DFT results

BaS2 (C2/c, #15) by AM05 -> theoretical widest gap near the Fermi level 1.551 eV, theoretical gap between filled and empty levels 1.551 eV; vs lab value: BaS2 (C2/c): optical gap = 2.7 eV (give or take 0.1, taken as an indirect gap, at room temperature, from a Tauc plot of transmittance, on a polycrystalline film)
MgZnGe2O6 (R3, #146), point defect B_Ge (site 2 of 2), 1 out of 8 by DFT-PBE -> theoretical widest gap near the Fermi level 2.642 eV, theoretical gap between filled and empty levels 0.000 eV
strontiofluorite (SrF2), point defect Ca_Sr, 1 out of 8 by HSE06@PBE -> theoretical widest gap near the Fermi level 9.095 eV, theoretical gap between filled and empty levels 9.095 eV
ZnO (P6_3mc, #186) by hybrid DFT (HSE06) -> theoretical widest gap near the Fermi level 2.431 eV, theoretical gap between filled and empty levels 2.431 eV; vs lab value: ZnO (phase not stated): band gap = 3.4 eV (intrinsic, undoped)
Zn2SnGeO6 (R3, #146) by HSE06@PBE -> theoretical widest gap near the Fermi level 2.947 eV, theoretical gap between filled and empty levels 2.947 eV
Sr2ZrTiO6 (I4/m, #87) by PBEsol0 -> theoretical widest gap near the Fermi level 4.839 eV, theoretical gap between filled and empty levels 4.839 eV
GeSiO4 (P2/c, #13), neutral point defect V_Si, 24-atom simulation cell by hybrid DFT (HSE06) -> theoretical widest gap near the Fermi level 2.820 eV, theoretical gap between filled and empty levels 0.389 eV, net spin moment of the cell 4 μB, largest spin moment on one atom 0.666 μB
Ge3Si3N8 (R3, #146) by r2SCANh -> theoretical widest gap near the Fermi level 4.222 eV, theoretical gap between filled and empty levels 4.222 eV
BiSb3Se6, sheet by DFT (LDA) -> theoretical widest gap near the Fermi level 0.575 eV, theoretical gap between filled and empty levels 0.575 eV
Sn3GeO8 (P2/m, #10), neutral point defect V_O (site 2 of 4), 24-atom simulation cell by LAK -> theoretical widest gap near the Fermi level 0.525 eV, theoretical gap between filled and empty levels 0.525 eV
MoCr2Si6 (C222) by TPSS -> theoretical widest gap near the Fermi level 0.315 eV, theoretical gap between filled and empty levels 0.315 eV
HfSSe (R3m), Br substituting for Se (site 2 of 2), 1 in 8 by RPBE -> theoretical widest gap near the Fermi level 0.530 eV, theoretical gap between filled and empty levels 0.000 eV
RbKBrI (R3m, #160), point defect Te_Br, 1 out of 7 by DFT (LDA) -> theoretical widest gap near the Fermi level 2.769 eV, theoretical gap between filled and empty levels 0.000 eV
InGaAlP3 (P3m1, #156), neutral point defect Al_i, 24-atom simulation cell by DFT-PBEsol -> theoretical widest gap near the Fermi level 0.640 eV, theoretical gap between filled and empty levels 0.000 eV
B-type Sc2O3 (C2/m, #12), neutral point defect V_Sc (site 1 of 3), 30-atom simulation cell by hybrid DFT (HSE06) -> theoretical widest gap near the Fermi level 2.964 eV, theoretical gap between filled and empty levels 1.524 eV, net spin moment of the cell 3 μB, largest spin moment on one atom 0.787 μB; vs lab value: undoped Sc2O3 (Ia-3): band gap = 6.0 eV (approximate)
defect chalcopyrite ZnIn2Se4, point defect Sn_In (site 2 of 2), -1% biaxial strain in the (001) plane, 1/10 doping by hybrid DFT (HSE06) -> theoretical widest gap near the Fermi level 1.129 eV, theoretical gap between filled and empty levels 0.096 eV, largest spin moment on one atom 0.120 μB; vs lab value: undoped ZnIn2Se4 (defect chalcopyrite, I-4): band gap = 1.82 eV (photoelectric)
ScInAlN3 (P3m1), neutral In-on-Al antisite, 24-atom cell by HSE03 -> theoretical widest gap near the Fermi level 2.673 eV, theoretical gap between filled and empty levels 2.673 eV
SrMg2As2 (P-3m1, #164), point defect In_Mg, (0001) biaxial strain ε_∥ = -3% (ordered-cell indexing), 16.7% In by DFT-PBE -> theoretical widest gap near the Fermi level 1.020 eV, theoretical gap between filled and empty levels 0.000 eV
LiGe2N3 (Cmc21) by WC -> theoretical widest gap near the Fermi level 3.000 eV, theoretical gap between filled and empty levels 3.000 eV; vs lab value: band gap = 3.9 eV (powder, diffuse reflectance)
rock-salt SrTe by HSE06@PBE -> theoretical widest gap near the Fermi level 2.513 eV, theoretical gap between filled and empty levels 2.513 eV; vs lab value: smallest direct gap = 3.6 eV (optical spectroscopy)
In2Al2AsSb3 (Pm, #6) by DFT (r2SCAN) -> theoretical widest gap near the Fermi level 0.513 eV, theoretical gap between filled and empty levels 0.513 eV
GaAl2Sb3 (P3m1), neutral Ga-on-Al antisite (site 2 of 2), 24-atom cell by HSE06@PBE -> theoretical widest gap near the Fermi level 1.074 eV, theoretical gap between filled and empty levels 1.074 eV
RbBiTe2 (P6_3/mmc, #194), neutral point defect V_Bi, 32-atom simulation cell by revPBE -> theoretical widest gap near the Fermi level 1.061 eV, theoretical gap between filled and empty levels 0.000 eV
Sr2CaO3 (P-3m1, #164), point defect N_O (next to 3 Ca and 3 Sr), -2.4% biaxial strain in the (0001) plane (cubic {111}), 16.7% N substitution by DFT-PBE -> theoretical widest gap near the Fermi level 1.580 eV, theoretical gap between filled and empty levels 0.000 eV
Al3InP4 (P-43m), neutral P interstitial, 32-atom cell by PBE+D3(BJ) -> theoretical widest gap near the Fermi level 1.101 eV, theoretical gap between filled and empty levels 0.000 eV
GeSi3O8 (C2, #5), point defect Ga_Si (site 1 of 2), 1 out of 12 by hybrid DFT (HSE06) -> theoretical widest gap near the Fermi level 5.872 eV, theoretical gap between filled and empty levels 0.370 eV, net spin moment of the cell 1 μB, largest spin moment on one atom 0.231 μB
HfZr3O8 (P-42m, #111), neutral point defect Zr_i, 24-atom simulation cell by HSE06@PBE -> theoretical widest gap near the Fermi level 3.093 eV, theoretical gap between filled and empty levels 1.745 eV
WMoTe4 (P-6m2, #187), neutral point defect Mo_Te (next to 3 Mo), 24-atom simulation cell by DFT (r2SCAN) -> theoretical widest gap near the Fermi level 0.277 eV, theoretical gap between filled and empty levels 0.000 eV
GaB2P3 (I-4m2, #119) by DFT-PBE -> theoretical widest gap near the Fermi level 0.507 eV, theoretical gap between filled and empty levels 0.507 eV
ScGaAl2N4 (Pm), neutral N vacancy (next to 1 Al, 2 Ga and 1 Sc), 32-atom cell by DFT-PBEsol -> theoretical widest gap near the Fermi level 1.448 eV, theoretical gap between filled and empty levels 0.000 eV
15R-SiC, point defect As_C (site 3 of 5), 1 out of 20 by DFT-PBE -> theoretical widest gap near the Fermi level 0.594 eV, theoretical gap between filled and empty levels 0.000 eV; vs lab value: undoped SiC (15R, R3m): band gap = 3.0 eV (indirect)
Hf3TiS4Se4 (P3m1, #156), neutral point defect S_Se (site 1 of 4), 48-atom simulation cell by PBEsol0 -> theoretical widest gap near the Fermi level 1.439 eV, theoretical gap between filled and empty levels 1.439 eV